| Compound | Space group | measured | Method | Result |
|---|---|---|---|---|
| GeIn₂S₂Te₂ | #160 | - | rev-vdW-DF2 | density ρ 5.743 g/cm³; average nearest-neighbor distance ⟨dNN⟩ 2.703 Å; a-axis lattice constant 3.753 Å; cell length c 44.21 Å; avg. 1NN shell distance (In site) 2.891 Å |
| Ge₂PS₅V | #156 | - | rVV10 | density ρ 3.662 g/cm³; average nearest-neighbor distance ⟨dNN⟩ 2.491 Å; a-axis lattice constant 3.670 Å; cell length c 15.07 Å; mean distance between the phosphorus site and the 6 closest atoms 2.621 Å |
| AuCu3-type Sn₃Y | - | a = 4.667 Å (experimental value quoted from Kawashima et al.) | PBEsol | density ρ 7.411 g/cm³; average nearest-neighbor distance ⟨dNN⟩ 3.279 Å; a-axis lattice constant 4.637 Å; mean distance between the yttrium site and the 12 closest atoms 3.279 Å |
| BaZrPb6 | P4/mmm | - | PBEsol | density ρ 10.56 g/cm³; average nearest-neighbor distance ⟨dNN⟩ 3.335 Å; a-axis lattice constant 4.999 Å; cell length c 9.263 Å; mean distance between the lead site and the 12 closest atoms 3.452 Å |